| formula | space group | system | functional | result | experiment |
|---|---|---|---|---|---|
| Cd<sub>7</sub>Se<sub>3</sub>Te<sub>4</sub> | R3m | same cell size and shape as Hg<sub>7</sub>Se<sub>3</sub>Te<sub>4</sub> | HISS | computed direct gap E<sub>g</sub>,dir 1.336 eV | - |
| ordered PbS<sub>0.5</sub>Se<sub>0.5</sub> | I4<sub>1</sub>/amd | - | LDA (VWN) | computed direct gap E<sub>g</sub>,dir 0.262 eV | PbS0.5Se0.5 (alloy, Fm-3m): band gap 0.33 eV (300 K) |
| ordered Mg<sub>0.5</sub>Zn<sub>0.5</sub>O | Cmmm | (001) biaxial strain, ε = +0.75% | r2SCAN0 | computed direct gap E<sub>g</sub>,dir 4.823 eV | Mg0.5Zn0.5O (alloy, P63mc): band gap 4.5 eV (film) |
| Ag<sub>6</sub>AsPS<sub>8</sub> | Pm | -2.4% [100] uniaxial strain | DFT-HSE06 | computed direct gap E<sub>g</sub>,dir 1.849 eV; strain energy E<sub>s</sub> 2.313 meV/atom; uniaxial stress σ (positive in tension) -1.338 GPa | - |
| Pb3SnSSe3 | Cm | - | RS-DDH+SOC | computed direct gap E<sub>g</sub>,dir 0.401 eV | - |
| LiTaRuSi | F-43m | - | DFT-PBEsol | computed direct gap E<sub>g</sub>,dir 1.649 eV | - |
| Sr<sub>3</sub>SSe<sub>2</sub> | P-3m1 | - | DFT-PBEsol | computed direct gap E<sub>g</sub>,dir 2.611 eV | - |
| ilmenite-type ZnGeO<sub>3</sub> | R-3 | - | HISS | computed direct gap E<sub>g</sub>,dir 5.757 eV | - |